We ran revPBE on CuFeOSe (P3m1) (remark: not the ground state; doubtful: it includes the strain energy of another functional's geometry) and found that its formation energy from the elements is -0.36 eV/atom.

We ran rev-vdW-DF2 on monoclinic W2MoReS8 (#6) and found that its D(E) averaged from about 0.4 eV below to about 0.4 eV above E_F is 0.312 states/eV per atom.

We ran SCAN on rhombohedral Sc3In3GaN7 (#160) and found that its orientationally averaged effective hole mass (harmonic average) is 0.483 m₀.

When orthorhombic K2Hf2O5 (#52) (ε_biax = -2.25% in the (001) plane, all other strains zero) is calculated with PET-MAD-S 1.6 (machine-learned potential), the elastic strain energy is 13.70 meV/atom and the average in-plane normal stress (+ tensile, − compressive) is -6.802 GPa.

When delta-AuSn (#194) (ε_biax = -4.5% in the (11-20) plane, all other strains zero) is calculated with WC, the D(E) averaged from about 0.2 eV below to about 0.2 eV above E_F is 0.311 states/eV per atom, the ⟨v_F⟩ is 11.29 10⁵ m/s, the elastic strain energy is 70.34 meV/atom and the average in-plane normal stress (+ tensile, − compressive) is -12.60 GPa.

We ran GFN1-xTB (tight binding) on hexagonal GaN (gallium(III) nitride) (#187) and found that its ΔE relative to the WZ phase is 588.6 meV/atom.

We ran DFT-PBEsol on tetragonal YNi2B2C (yttrium nickel borocarbide) (#139) (-1% axial strain in the [001] direction) (remark: doubtful) and found that its uniaxial stress σ (positive in tension) is -1.904 GPa.

We ran DFT-PBE on rock salt yttrium antimonide and found that its volume is 29.8 Å³/atom. When it is measured, the volume is 29.28 Å³/atom (diffraction).

We ran MACE-MPA-0+D3(BJ) (machine-learned potential) on SnSiO4 (C2/c) (remark: without LO-TO splitting) and found that its highest-frequency Γ mode without LO–TO splitting is 1129 cm^-1.

We ran PET-OMat-S (machine-learned potential) on Co2Ni2GeSi3 (Pm) (-1.5% biaxial strain in the (001) plane, other dimensions held) and found that its elastic strain energy is 7.218 meV/atom and its average in-plane normal stress (+ tensile, − compressive) is -6.407 GPa.

We ran DFT-PBE on trigonal WMo2VS8 (#156) (ε_biax = +1.5% in the (0001) plane) and found that its D(E) averaged from about 0.4 eV below to about 0.4 eV above E_F is 0.157 states/eV per atom, its spin polarization near the Fermi level is -24.61 % and its highest spin moment of any atom is 0.677 Bohr magnetons.

When Cd2AlIn3O8 (R-3m) (+3.6% biaxial strain in the (0001) plane, other dimensions held) is calculated with DFT (LDA), the electron effective mass is 0.13 m₀.